Calculations on the neutral Oᵢ defect in Cs₃HF₂ [Immm, orthorhombic] (supercell size: 30 atoms) with PBE0 yield a computed width of the largest electronic gap close to E_F of 5.137 eV and a computed HOMO-LUMO energy gap ΔE_HL of 5.137 eV.

Calculations on the neutral V_Ti defect (site 1 of 3) in Ti₃ZrO₈ [Pm, monoclinic] (24 atoms per supercell, pure elements as reference) with DFT (PBEsol) yield a formation enthalpy of 13.91 eV.

With DFT (PBE), we obtain for a (100)-oriented surface of NiRu [C2/m, monoclinic] (thickness t = 12.5 Å) (remark: doubtful: it includes the strain energy of another functional's geometry) a surface formation energy of 2.42 J/m^2.

With DFT (PBEsol), we obtain for a (100)-oriented surface of CuZrSi₂ [P4/nmm, tetragonal] (thickness t = 5.5 Å) a ⟨d_NN⟩ of 2.471 angstrom, a slab thickness between the outermost nuclei of 3.729 angstrom and a minimum distance between any two atoms of 2.303 angstrom.

Calculations on a (100)-oriented surface of ZnMgF₄ [Cmmm, orthorhombic] (thickness t = 9.7 Å) with optB88-vdW yield an electron affinity χ of 4.76 eV.

With rVV10, we obtain for a (112̄0)-oriented surface of lutetium monotelluride [P6₃/mmc, hexagonal] (thickness t = 10.0 Å) (remark: doubtful: it includes the strain energy of another functional's geometry) a surface formation energy of 0.92 J/m^2.

Calculations on a (010)-oriented surface of titanium digermanide [Immm, orthorhombic] (thickness t = 8.8 Å) with r2SCAN meta-GGA (remark: doubtful) yield a D(E) averaged from about 0.2 eV below to about 0.2 eV above E_F of 0.407 states/eV per atom.

With PET-OMat-S (machine-learned potential), we obtain for NiTh [Pnma, orthorhombic] a Voigt–Reuss–Hill shear modulus of 22.38 GPa, a polycrystalline Young's modulus (Hill) of 61.76 GPa, a Hill-averaged Poisson ratio of 0.380, a longitudinal acoustic velocity (polycrystalline average) of 3.202 km s⁻¹, a v_t (polycrystal) of 1.411 km s⁻¹ and an elastic Debye temperature θ_D of 170.6 K.

With DFT (PBEsol), we obtain for In substituting for Sn (site 1 of 2) in Sn3GeO8 [Immm] (1 in 6) (remark: doubtful) a net spin magnetization integrated over the cell of 0.141 μB and a largest on-site spin moment of 0.016 μB.

Calculations on a (010)-oriented surface of Pd₃Rb₂Se₄ [Fddd, orthorhombic] (thickness t = 5.5 Å) with DFT (PBE) (remark: doubtful: it includes the strain energy of another functional's geometry) yield a surface formation energy of 0.65 J/m^2.

Calculations on the Bi_Sn defect (site 2 of 2) in Si₂GeSn [P3m1, trigonal] (substituted fraction x = 1/8) with DFT (PBE) yield a lattice constant a of 4.134 angstrom, a lattice constant c of 13.60 angstrom, a mean dopant–neighbour distance over the 4 closest atoms of 2.764 angstrom and a change in average atomic volume of 1.026 %.

With DFT (PBE), we obtain for the Ge_Al defect (next to 6 Al and 6 Zn) in Al₅Zn₂ [C2/m, monoclinic] (x_Ge = 10%) a D(E) averaged from about 0.4 eV below to about 0.4 eV above E_F of 0.370 states/eV per atom.

Calculations on a (112̄0)-oriented surface of SiGe [R3̄m, rhombohedral] (H-capped slab of thickness 7.9 Å) with DFT-LDA yield an ionization energy of 4.71 eV.

With optB86b-vdW, we obtain for a sheet of NbWS2Se2 [Cm] (2 layers) (remark: doubtful) a work function of 5.95 eV.

With DFT (PBEsol), we obtain for the (001) surface of MoFe2B4 [Immm] (12.5 Å film) a net spin moment of 0.32 Bohr magnetons per atom.

With revPBE, we obtain for a sheet of CrOBr a computed electronic band gap of 0.58 eV.

With r2SCAN0, we obtain for YScSi₂O₇ [C2, monoclinic] a computed electronic band gap of 7.87 eV.

With DFT-LDA, we obtain for Li₃PSe₂S₂ [Fmm2, orthorhombic] a crystallographic density D_x of 2.874 g/cm^3, a ⟨d_NN⟩ of 2.219 angstrom, a lattice constant a of 7.982 angstrom, a lattice parameter b of 8.033 angstrom, a lattice constant c of 9.870 angstrom and a mean nearest-neighbour distance of S of 2.050 angstrom.

With DFT (PBEsol), we obtain for PbSn₃Se₂S₂ [P4/mmm, tetragonal] a heat of formation of -0.45 eV per atom.

Experimentally, AlN (P63mc) has an ionisation energy of 9.5 eV (air-exposed epitaxial film, unchanged after sputter and anneal, synchrotron ARUPS). With r2SCAN+rVV10, we obtain for a (110)-oriented surface of zincblende aluminum nitride (thickness t = 9.3 Å) an ionization energy of 5.88 eV.

With DFT (PBE), we obtain for a (100)-cut slab of Zr₃Si₂ (t ≈ 11 Å, outermost Si atoms replaced with Ga) a D(E) averaged from about 0.2 eV below to about 0.2 eV above E_F of 1.059 states/eV per atom.

With DFT-LDA, we obtain for a (112̄0)-oriented surface of Ge₂SbAuTe₅ [P3m1, trigonal] (thickness t = 8.5 Å) a work function of 4.79 eV.

With HSE06 hybrid DFT, we obtain for a (112̄0)-oriented surface of AlGaInAs₃ [P3m1, trigonal] (thickness t = 6.2 Å) a computed minimum vertical band gap of 1.200 eV.

With DFT (PBEsol), we obtain for an atomically thin sheet of SnGeTe₂ a lattice constant a of 4.324 angstrom, a lattice parameter b of 4.408 angstrom, a ⟨d_NN⟩ of 2.788 angstrom, a thickness excluding van der Waals radii of 3.034 angstrom and a mean Te–neighbor distance (3 nearest neighbors) of 2.905 angstrom.

With rev-vdW-DF2, we obtain for Sb4SSe3Te2 [Cm] a hole effective mass (harmonic mean over directions) of 0.205 m₀.

With DFT (PBEsol), we obtain for a (100)-oriented surface of Pt₂GeSi [Pmn2₁, orthorhombic] (thickness t = 3.6 Å) a D(E) averaged from about 0.2 eV below to about 0.2 eV above E_F of 0.469 states/eV per atom.

In the lab, CuInO2 (R-3m) shows a volume of 13.60 Å³/atom (diffraction). With r2SCAN meta-GGA, we obtain for 3R-copper indium oxide a volume per atom of 13.7 Å³/atom.

With HSE06 hybrid DFT, we obtain for Mg₂STe [Cm, monoclinic] a computed electronic band gap of 2.74 eV.

With r2SCAN meta-GGA, we obtain for Si₄Ge₃C [P4̄3m, cubic] a D(E) averaged from about 0.4 eV below to about 0.4 eV above E_F of 0.057 states/eV per atom.

With DFT (PBEsol), we obtain for the Ga_Si defect (site 3 of 4) in SnSi₄C₅ [P3m1, trigonal] (substituted fraction x = 1/12) a computed width of the largest electronic gap close to E_F of 1.219 eV and a computed HOMO-LUMO energy gap ΔE_HL of 0.000 eV.

Calculations on Hf2S3Se [Cm] with PBEsol+D3(BJ) yield a compression modulus of 47 GPa.

With HSE06@PBE, we obtain for SnHfO₄ [Cmmm, orthorhombic] a computed electronic band gap of 4.37 eV.